Simulation summary

Crystal  Symmetry  Case  Functional  Remark  Result  observed
rhombohedral ordered LiTa0.5Nb0.5O3  R-3, #148  -  PET-OMat-S (machine-learned potential)  -  mean atomic volume 11.0 Å^3/atom  -
rhombohedral GaB3SbAs3  R3m, #160  Cm order with 50% unlike pairs  DFT (PBE)  doubtful: it includes the strain energy of another functional's geometry  configurational energy (R3m ordering taken as zero) -0.018 meV atom⁻¹  -
antiperovskite GaMn3C  -  -  DFT (PBE)  -  density 7.425 g/cc; nearest-neighbor distance averaged over all atoms 2.061 Å; a 3.806 Å; average distance from the C site to its 6 nearest neighbors 1.903 Å  a = 3.898 Å (cubic perovskite, X-ray diffraction)
monoclinic Ga4Sb3Bi  Cc, #9  -  DFT (PBEsol)  -  configurational energy (Pm ordering taken as zero) 0.158 meV atom⁻¹  -
orthorhombic Cu3Rh  Cmmm, #65  -0.75% biaxial strain in the (001) plane  DFT (PBEsol)  -  d_max from Rh to its first coordination shell 2.611 Å; ε⊥ (normal to the (001) plane) 0.782 %  -
orthorhombic BeS2  Cccm, #66  -  r2SCAN meta-GGA  -  mean atomic volume 20.9 Å^3/atom  -
Sr2PbNbO6  Fm-3m  -  r2SCAN meta-GGA  -  formation energy from the elements -2.55 eV/atom  -
orthorhombic NiNa2As2  Cmcm, #63  -  DFT (PBE)  -  density 3.947 g/cc; nearest-neighbor distance averaged over all atoms 2.652 Å; a 5.989 Å; unit-cell edge length b 13.43 Å; lattice constant c 5.326 Å; mean first-shell distance at the Na site 3.359 Å  -
CeOSe  F-43m  -  DFT-LDA  -  density 6.618 g/cc; nearest-neighbor distance averaged over all atoms 2.676 Å; a 6.179 Å; average distance from the Se site to its 4 nearest neighbors 2.676 Å  -
monoclinic ordered Sn0.25Si0.25Ge0.5  Pm, #6  -0.75% biaxial strain in the (100) plane  r2SCAN meta-GGA  -  a 7.178 Å; unit-cell edge length b 4.091 Å; lattice constant c 10.04 Å; density 4.937 g/cc; nearest-neighbor distance averaged over all atoms 2.449 Å; minimum first-shell distance around Sn 2.564 Å  -
AlInO3  P63/mmc  -  DFT (PBEsol)  -  conduction-band effective mass 0.27 mₑ  -
orthorhombic PtZrSi4  Amm2, #38  at 6 GPa  DFT (PBEsol)  -  d_max from Zr to its first coordination shell 2.775 Å; volume change -3.940 %  -
orthorhombic Co3Fe  Pmmm, #47  -  DFT (PBE)  doubtful: it includes the strain energy of another functional's geometry  formation energy from the elements 0.04 eV/atom  -
Al4HfZrC5  R3m  -1.6% biaxial strain in the (0001) plane  DFT (PBE)  -  a 3.287 Å; lattice constant c 41.34 Å; density 5.635 g/cc; nearest-neighbor distance averaged over all atoms 2.073 Å; minimum first-shell distance around Al 1.927 Å; d_max from Al to its first coordination shell 2.213 Å  -
cubic germanium monosulfide  Fm-3m, #225  -  rev-vdW-DF2  -  GH 48.00 GPa; E_VRH 115.3 GPa; c11 173.7 GPa; c12 9.46 GPa; c44 32.98 GPa; νH 0.201  -
orthorhombic WZrSi  Ima2, #46  -  DFT-LDA  -  density of states N(E) averaged over approximately EF ± 0.2 eV 0.538 states/eV per atom  -
ilmenite-type ZnSnO3  R-3  +2% biaxial strain in the (0001) plane  PET-OMat-S (machine-learned potential)  -  energy relative to the unstrained structure 9.203 meV atom⁻¹; average in-plane stress (σxx + σyy)/2 (tensile > 0) 6.162 GPa  -
trigonal Mo3LiS6  P-3m1, #164  at 4.5 GPa  GFN1-xTB (tight binding)  -  mean atomic volume 15.2 Å^3/atom  -
tetragonal Ga6GdNa  P4/mmm, #123  -4.5% biaxial strain in the (110) plane, other dimensions held  DFT (PBE)  -  nearest-neighbor distance averaged over all atoms 2.887 Å; minimum first-shell distance around Ga 2.882 Å; d_max from Ga to its first coordination shell 3.038 Å  -
rhombohedral Ga3Al4P5As2  R3m, #160  -  PET-OMAD-S (machine-learned potential)  -  mean atomic volume 21.0 Å^3/atom  -
FeB-type NiY  -  -0.8% biaxial strain in the (001) plane  MACE-MPA-0 (machine-learned potential)  -  energy relative to the unstrained structure 0.820 meV atom⁻¹; average in-plane stress (σxx + σyy)/2 (tensile > 0) -0.821 GPa  -
monoclinic Sn2Ni3Sb2  C2/m, #12  -1% biaxial strain in the (100) plane  PET-OMAD-S (machine-learned potential)  -  energy relative to the unstrained structure 1.301 meV atom⁻¹; average in-plane stress (σxx + σyy)/2 (tensile > 0) -1.137 GPa  -
rhombohedral ordered Hg0.5Zn0.5Se  R3m, #160  -2% biaxial strain in the (0001) plane  Stillinger-Weber (force field)  without LO-TO splitting  maximum zone-center phonon frequency (no LO-TO splitting) 323 cm⁻¹  -
indium monotelluride  -  ultrathin sheet, on the lattice of InSe  optB88-vdW  -  CBM depth below vacuum 4.00 eV  -
fluorite-type CoSi2  Fm-3m  -  PW91  -  density of states N(E) averaged over approximately EF ± 0.2 eV 0.351 states/eV per atom; average vF 7.382 10⁵ m/s  -
orthorhombic ordered Ge0.25Si0.75  Imm2, #44  +1.5% biaxial strain in the (010) plane  GFN1-xTB (tight binding)  -  lowest ω_opt(Γ) (< 0 if imaginary) 69.60 cm⁻¹  -
TiMoSe4  -  ultrathin sheet, on the lattice of HfTiSe4  DFT (PBEsol)  -  nearest-neighbor distance averaged over all atoms 2.573 Å; vertical distance between the top and bottom atoms 3.066 Å; average distance from the Mo site to its 6 nearest neighbors 2.578 Å  -
SiGe  I-4m2  -2.4% biaxial strain in the (001) plane  PET-OMAD-S (machine-learned potential)  without LO-TO splitting  maximum zone-center phonon frequency (no LO-TO splitting) 481 cm⁻¹  Si0.5Ge0.5 (diamond-type random alloy, Fd-3m): highest zone-centre phonon = 490 cm⁻¹ (film, 300 K, Raman scattering)
rhombohedral In2Cs2Br3F3  R3m, #160  +3.6% biaxial strain in the (0001) plane, other dimensions held  DFT (PBE)  -  conduction-band effective mass 0.65 mₑ  -
19H-silicon carbide  P3m1, #156  +0.5% biaxial strain in the (10-10) plane  Tersoff (force field)  -  mean atomic volume 10.2 Å^3/atom  unstrained SiC (P3m1): volume = 10.34 Å³/atom (diffraction)
tetragonal TiSnPb2O6  I4/m, #87  -2% biaxial strain in the (100) plane  DFT (PBE)  -  mean atomic volume 12.9 Å^3/atom  -
cubic magnesium scandium sulfide  Fd-3m, #227  -  HSE06 hybrid DFT  -  calculated band gap 2.62 eV  band gap = 3.0 eV (powder, 300 K, optical)